Computed values

(100) RaZr₂O₅ surface in C2/m
functional: DFT-r2SCAN
surface energy per unit area: 0.99 J m-2

BaPdIn6 in P4/mmm
functional: DFT-r2SCAN
bulk modulus B: 53 GPa

Ag₄HfTe₄ in I4̄2m
functional: DFT-r2SCAN
remark: with spin-orbit coupling
energy above the convex hull of competing phases: 31 meV/atom

NiO in Fm3̄m
functional: DFT-HSE06
computed lowest direct bandgap: 4.99 eV
calculated density: 6.82 g/cc
energy above the convex hull of competing phases: -133 meV/atom
measured: density 6.67 g/cm³ (cubic, 298 K); NiO (R-3m): band gap 4.0 eV (powder, O K-edge x-ray emission and absorption)

B3 BeS
functional: PBEsol, with HSE06's band energies
ρ_acoustic/ρ_total for holes, to the nearest 5%: 25 %
hole momentum relaxation time: 61 fs
mobility of holes along the most favourable axis, computed using full matrix elements: 140 cm2/V·s
absolute value of the Seebeck coefficient S at p = 10¹⁸ cm⁻³ (p-type, same model): 490 μV K⁻¹
density of states effective mass m*_d of holes from HSE06 bands: 1.37 m_e
hole weighted mobility μ_w (mobility × DOS mass^(3/2)): 220 cm2/V·s

Y₂AsO in Pmmn
functional: DFT-r2SCAN
ħω_p (minimum over directions): 0.26 eV
ħω_p (largest principal component): 3.25 eV
a-axis plasma energy ħω_p: 2.06 eV
plasma frequency for light polarized along b: 3.25 eV
plasma energy along the c direction: 0.26 eV
r.m.s. velocity on the Fermi surface: 3.50 10⁵ m/s

Tl₂CuAsO₄ in P2₁
functional: r²SCAN+U+rVV10
V/N: 16.4 Å3/atom

NaSr₂NdTi₄O₁₂ in P4̄2m
functional: r²SCAN+rVV10
remark: 4f moments left out
magnetization M: 0.00 Bohr magnetons per atom

NaHf3N4 in Pm-3m
functional: DFT-r2SCAN
r.m.s. velocity on the Fermi surface: 10.02 10⁵ m/s
a-axis plasma energy ħω_p: 5.20 eV
plasma frequency for light polarized along b: 5.20 eV
plasma energy along the c direction: 5.20 eV

NaAgV₂O₄F₄ in P2/c
functional: DFT-r2SCAN
max. principal κ_L (300 K, BTE, r2SCAN): 2.49 W/m·K
κ_L(isotopically pure)/κ_L(natural) − 1 (r2SCAN, 300 K): 0.12 %

Ga₂SiTe in Pna2₁
functional: DFT-HSE06
magnetization M: 0.00 Bohr magnetons per atom

NaSn3Te4 in Cmmm
functional: r²SCAN+rVV10
ΔE_f: -0.43 eV/atom

CaNb₆O₁₆ in Amm2
functional: r²SCANh
magnetization M: 0.00 Bohr magnetons per atom

Ni2PdS4 in Imma, (010) surface
functional: r²SCAN+rVV10
surface energy per unit area: 0.98 J m-2

Mg3Mo2O7 in Cc
functional: r²SCAN+U with independent particles and r²SCAN+U's gap, at long wavelengths
long-wavelength birefringence in the independent-particle approximation: 0.383
long-wavelength refractive index (IPA): 2.43

Co(NO₃)₂·2H₂O in P2₁/c
functional: r²SCAN+U+rVV10
rigidity modulus: 18 GPa
elastic modulus (E): 44 GPa